Computed values

tetragonal MgAu2F8 (space group I-4, No. 82) was studied in r²SCAN, where its volume equals 14 Å³ per atom. In experiments on MgAu2F8 (P21/c), the volume is 14.02 Å³/atom (diffraction).

orthorhombic Sc3Co3Ga8 (space group Immm, No. 71) was studied in r²SCAN, where its largest spin moment within a sphere equals 1.73 μB.

Within r²SCAN, rhombohedral Ti2Ni3Cu3 (space group R32, No. 155) (remark: metallic, and in good metals electrons carry most of the heat) is found to have a bulk over shear modulus of 3.15, a longitudinal sound speed of 5.69 km/s, a transverse sound speed of 2.69 km/s, a mean sound speed of 3.03 km/s, a Debye temperature of 392 K and a minimum lattice thermal conductivity of 1.2 W/(m K).

Within r²SCAN, chalcopyrite CaGeN2 is found to have a mean Bader charge (Ca) of 1.50 e, a mean Bader charge (Ge) of 2.00 e and a mean Bader charge (N) of -1.75 e.

RuBrF3 (space group Cmmm) was studied in r²SCAN+rVV10 shifted to the HSE06 gap, where its refractive index at 589 nm (along a) equals 2.12, its refractive index at 589 nm (along b) equals 2.11 and its refractive index at 589 nm (along c) equals 2.36.

Within r²SCAN, SrCa3Mg3 (space group Cmmm) is found to have a reflectance (450 nm) of 52 %, a reflectance (550 nm) of 59 %, a reflectance (633 nm) of 69 % and a reflectance (650 nm) of 71 %.

Ca2LaScSe4 (space group P2/m) was studied in r²SCAN+rVV10, where its electrons per atom (filled shells, La 5d) equals 2.2, its electrons per atom (filled shells, La 4f) equals 0.2, its band centre from the Fermi level (filled shells, La 4f) equals -3.07 eV, its electrons per atom (filled shells, Sc 3d) equals 1.8, its band centre from the Fermi level (filled shells, Sc 3d) equals -2.81 eV and its electrons per atom (filled shells, Se 4p) equals 5.0.

Within r²SCAN, tetragonal Ag5ZnGa (space group P4/mmm, No. 123) is found to have an absorption of a small sphere in water (400 to 700 nm) of 32 μm²/μm³ and an absorption of a small sphere in water (700 to 1350 nm) of 1.2 μm²/μm³.